| Crystal | Symmetry | Case | Functional | Calculated widest gap near the Fermi level [eV] | Calculated gap between filled and empty levels [eV] | expt. |
|---|---|---|---|---|---|---|
| AlH3 | Cmcm | - | B3PW91 | 4.476 | 4.476 | AlH3 (R-3c): optical gap = 3.72 eV (powder, UV-vis diffuse reflectance absorption edge) |
| MgCdHg2Se4 | I-42m | Bi substituting for Hg, 25% Bi | HLE17 | 1.065 | 0.000 | - |